Computed values

- Mn2CoZn2 (space group I4/mmm): r2SCAN volume 13.3 Å³ per atom
- Al8Fe5 (space group I4/mmm): r2SCAN volume 13.9 Å³ per atom
- BF4Li (space group I-4): r2SCAN volume 14.7 Å³ per atom [observed: BF4Li (P3121): volume 12.67 Å³/atom (200 K, diffraction)]
- F6SiSr (space group Cmc21): r2SCAN volume 13.0 Å³ per atom
- Br5Cs2Pd (space group P4/mmm): HSEsol volume 37.2 Å³ per atom
- β-Pt2Si: PBE volume 14.9 Å³ per atom [observed: Pt2Si (I4/mmm): volume 15.49 Å³/atom (diffraction)]
- H5MgPdRh (space group P4mm): r2SCAN volume 9.3 Å³ per atom
- Sr2Mn4GeP3 (space group P4/mmm): r2SCAN volume 19.8 Å³ per atom
- AgKO (space group Cmcm): r2SCAN volume 20.8 Å³ per atom [observed: AgKO (I-4m2): volume 22.20 Å³/atom (diffraction)]
- Fe2GeS4 (space group P-42m): r2SCAN volume 20.5 Å³ per atom
- HgRb2Te2 (space group Ibam): r2SCAN+rVV10 volume 41.0 Å³ per atom
- LaLuS3 (space group Pnma): PBE volume 23.4 Å³ per atom
- IMoSe (space group F-43m): rev-vdW-DF2 volume 24.2 Å³ per atom
- CoH6K2 (space group I4/mmm): r2SCAN volume 14.2 Å³ per atom
- Li4S4Sn (space group I-42m): r2SCAN+rVV10 volume 21.0 Å³ per atom
- As3KNiPd4 (space group Cmcm): r2SCAN volume 17.9 Å³ per atom
- FeH5Na2 (space group Cm): r2SCAN volume 10.0 Å³ per atom
- Bi3Cs7Sb6Tl2 (space group R3m): r2SCAN+rVV10 volume 40.9 Å³ per atom
- MnTc3V2 (space group P-3m1): r2SCAN volume 13.6 Å³ per atom
- AlCGd (space group Cmcm): r2SCAN volume 16.7 Å³ per atom
- AgF4Sc (space group I4/mcm): r2SCAN volume 12.7 Å³ per atom
- CsNiO2 (space group Cmce): r2SCAN volume 18.8 Å³ per atom
- BTi (space group I41/amd): r2SCAN volume 10.6 Å³ per atom [observed: BTi (Pnma): volume 10.67 Å³/atom (diffraction)]
- BrOTl3 (space group P63/mmc): r2SCAN+rVV10 volume 26.5 Å³ per atom
- Al4Ni3Sc2Si6 (space group I4/mmm): r2SCAN volume 14.9 Å³ per atom
- InRbSe2 (space group I-4m2): r2SCAN+rVV10 volume 30.4 Å³ per atom [observed: InRbSe2 (C2/c): volume 32.77 Å³/atom (diffraction)]
- RbYSe2 (space group R-3m): r2SCAN+rVV10 volume 30.2 Å³ per atom
- Br2Mn2O (space group I4/mmm): r2SCAN+U volume 22.6 Å³ per atom
- N5U4Zr (space group I4/m): r2SCAN volume 14.1 Å³ per atom
- alpha-Al2O3: HSE06 volume 8.5 Å³ per atom [observed: volume 8.50 Å³/atom (diffraction)]
- MgTe (space group F-43m): r2SCAN+rVV10 volume 33.4 Å³ per atom [observed: MgTe (P63mc): volume 33.00 Å³/atom (diffraction)]
- InS4Tl3 (space group P-3m1): r2SCAN+rVV10 volume 24.2 Å³ per atom